1. HgSc₂SeTe₃ (P1): r²SCAN lowest zone-centre optic mode frequency (negative when imaginary) 26.18 cm-1
2. BiI$_2$PTe$_2$ (Pm, no. 6): rVV10 (remark: doubtful) electron effective mass 0.21 m_e
3. Na2Al2OSe3 (C2): r²SCAN+D4 ΔE$_f$ -1.58 eV/atom
4. CrRuVZr (P4mm, no. 99): GGA-PBEsol (remark: without LO-TO splitting) highest phonon wavenumber at q = 0 (without LO–TO splitting) 310 cm-1
5. P$_4$SiTl$_2$Zn (I$\bar{4}$2m, no. 121): B3LYP+SOC lowest zone-centre optic mode frequency (negative when imaginary) 57.55 cm-1
6. AsAu$_2$Ca$_2$P (P3m1, no. 156): HSE (remark: doubtful) calculated band gap 0.00 eV
7. Au$_2$MgSn (Fm$\bar{3}$m, no. 225): PET-OMat-S (machine-learned potential) (remark: without LO-TO splitting) highest phonon wavenumber at q = 0 (without LO–TO splitting) 172 cm-1
8. potassium hexahydridosilicate (Fm$\bar{3}$m, no. 225): LDA (remark: without LO-TO splitting) highest phonon wavenumber at q = 0 (without LO–TO splitting) 1744 cm-1; vs measured: highest zone-centre phonon = 1739 cm⁻¹ (powder, Raman)
9. HgRb$_2$Se (Fm$\bar{3}$m, no. 225): rSCAN calculated min. direct gap 2.272 eV
10. SrTiPt2Sn (I-4m2): PET-MAD-S 1.6 (machine-learned potential) (remark: without LO-TO splitting) highest phonon wavenumber at q = 0 (without LO–TO splitting) 221 cm-1
11. SnGe5Si2 (Cmm2), +4.5% biaxial strain in the (001) plane: PET-OMat-S (machine-learned potential) (remark: without LO-TO splitting) highest phonon wavenumber at q = 0 (without LO–TO splitting) 338 cm-1
12. Hg6S3Se2Te (R3m): HSE calculated band gap 0.00 eV